Calculated properties

Calculations on PtPb2 (Fm-3m) with DFT-LDA (remark: without LO-TO splitting) yield a highest phonon wavenumber at q = 0 (without LO–TO splitting) of 111 cm^-1.
Calculations on Zr2TiSe6 (C2/m) with r2SCAN+rVV10 yield a B_0 of 35 GPa.
With HSE12s, we obtain for ordered CaSe0.25Te0.75 (Cmmm) (+3% uniaxial strain along [010], other dimensions held) a theoretical min. direct gap of 2.433 eV.
Calculations on MgHgC4N4S4 (I-4) (on the lattice of CdHgC4N4S4) with GGA-PBEsol (remark: without LO-TO splitting) yield a highest phonon wavenumber at q = 0 (without LO–TO splitting) of 2155 cm^-1.
Calculations on CsRb3Sr2Ca2As4 (Fmm2) (at 1.5 GPa) with GGA-PBEsol yield a mean atomic volume of 34 Å³/atom.
Calculations on ordered Mg0.5Zn0.5S (R3m) (-1.5% biaxial strain in the (0001) plane) with r2SCAN meta-GGA yield an a of 3.842 Å, a c-axis length of 19.36 Å, a mass per unit volume of 3.096 g cm⁻³, a mean distance to the closest neighbouring atom of 2.350 Å, a shortest bond length from Mg to its first coordination sphere of 2.393 Å and a maximum distance from Mg to its first-shell neighbors of 2.446 Å.
Calculations on HgGeS (P3m1) with MS0 yield a formation energy of -0.1 eV atom⁻¹.
Calculations on LaPdGa2Al4 (P4/mmm) with HSE06 hybrid DFT yield a B_0 of 94 GPa.
With r2SCAN meta-GGA, we obtain for Zr6CSb (R-3) (on the lattice of Ti6CSb) a theoretical energy band gap of 0.0 eV.
Calculations on 3R delafossite YCuO2 (+1% biaxial strain in the (11-20) plane) with GGA-PBEsol yield an ε_s of 11.
Calculations on TaSiP2 (Amm2) with PET-OMAD-S (machine-learned potential) yield a formation energy of -0.4 eV atom⁻¹.
Calculations on ordered In0.2Al0.8Sb (Imm2) (+1.5% biaxial strain in the (001) plane) with mTASK yield a theoretical energy band gap of 2.0 eV.
Calculations on Li2HgTe2 (I4/mmm) with r2SCAN meta-GGA yield a reciprocal of the direction-averaged inverse hole effective mass of 0.486 m_0 and an optical transition energy (median) of 4.463 eV.
Calculations on stibnite Sb2S3 (Pnma) with HSE12 yield a theoretical energy band gap of 2.0 eV. Experimentally, Sb2S3 (Pnma) has a band gap of 1.72 eV (orthorhombic, 298 K, direct).
With r2SCAN meta-GGA, we obtain for Ba2NiAgAs2 (P-6m2) a theoretical energy band gap of 0.0 eV.
Calculations on NbPd3 (Fmmm) with GGA-PBEsol yield a mean atomic volume of 15 Å³/atom. As measured, NbPd3 (I4/mmm) has a volume of 14.90 Å³/atom (diffraction).
Calculations on W2VMoC4 (R3m) with r2SCAN meta-GGA yield a mean atomic volume of 10 Å³/atom.
Calculations on Zr2PdAg3In2 (P-4m2) with MACE-MPA-0 (machine-learned potential) yield a formation energy of -0.3 eV atom⁻¹.
With optB88-vdW, we obtain for Ge6SiC (P3m1) a minimum optical phonon frequency ω_min at the Γ point (imaginary modes negative) of 51.22 cm^-1.
Calculations on RbNaLiH3 (Imm2) with r2SCAN meta-GGA yield a mean atomic volume of 16 Å³/atom.
Calculations on BaCu2S2 (I41/amd) (-3% biaxial strain in the (001) plane) with r2SCAN+D3(BJ) yield a mean atomic volume of 23 Å³/atom. As measured, unstrained BaCu2S2 (Pnma) has a volume of 19.51 Å³/atom (diffraction).
Calculations on CuSiSO2 (Pmc21) (at 4 GPa) with PBEsol+D3 yield an electronic density of states near the Fermi level (within about 0.2 eV) of 0.439 states/eV per atom.
With vdW-DF2, we obtain for Sr2HgI4 (R-3m) a formation energy of -1.8 eV atom⁻¹.
Calculations on NaRuO3 (P21/m) with optPBE-vdW yield a theoretical energy band gap of 0.0 eV.
Calculations on TiAgF6 (P-1) with vdW-DF yield a maximum local spin moment of 0.555 μB.
Calculations on Ba2AlTaO6 (Fm-3m) (at 15 GPa) with GGA-PBEsol yield a theoretical energy band gap of 3.7 eV.
Calculations on ordered Mg0.6Zn0.4S0.8Te0.2 (P1) with r2SCAN meta-GGA yield an ε_s of 8.
Calculations on Au2Pd2SnSb (I4mm) with SOGGA11 yield a formation energy of -0.3 eV atom⁻¹.
With HSE06 hybrid DFT, we obtain for YAlF6 (Fm-3m) a CBM effective mass of 0.62 m_0.
Calculations on BaMgSi3 (I-4m2) with HISS yield an elastic constant C33 of 55.75 GPa, an elastic constant C44 of 12.42 GPa, a ν (Hill average) of 0.387, a v_L (polycrystal) of 4.350 km s⁻¹, a transverse elastic wave velocity in the polycrystal of 1.865 km s⁻¹ and a θ_D from elastic constants of 223.4 K.
Calculations on ordered Mg0.5Cd0.5Be2Te3 (P3) with GGA-PBEsol yield a theoretical energy band gap of 2.0 eV.
With BLYP, we obtain for antifluorite Mg2C (+3% biaxial strain in the (001) plane, other dimensions held) a strain energy per atom of 19.20 meV/atom and an avg. in-plane stress (+ = tension) of 7.010 GPa.